[DFT (PBEsol)] CuIn2Sn2 in C2/c, No. 15, +1% biaxial strain in the (100) plane, other dimensions held: computed VBM–CBM gap = 0.00 eV
[PET-OMat-S (machine-learned potential)] Pt3NiGe2Si2 in Pm: bulk modulus B = 149 GPa
[DFT (PBE)] Al3As2Sb in Cm: conduction-band effective mass = 0.10 m_0
[hybrid DFT (HSE06)] Ga4As3P in P-43m, No. 215: computed VBM–CBM gap = 1.43 eV [lab value: Ga4As3P (alloy, F-43m): band gap 1.72 eV (film, photoluminescence)]
[r²SCAN+D3(BJ)-ATM] In3AlP4 in P-43m, No. 215: orientationally averaged effective hole mass (harmonic average) = 0.265 m_0
[PET-OMat-S (machine-learned potential)] Na2CuF4 in P2_1/c, No. 14, +1.5% biaxial strain in the (100) plane: average volume per atom = 13.1 Å^3/atom [lab value: unstrained Na2CuF4 (P21/c): volume 12.26 Å³/atom (diffraction)]
[PET-OMat-S (machine-learned potential)] InPb in R-3m, No. 166: bulk modulus B = 37 GPa
[DFT (r2SCAN)] SrCaRu2O6 in P4/mmm, No. 123, at 12 GPa: spin polarization near the Fermi level = -74.89 %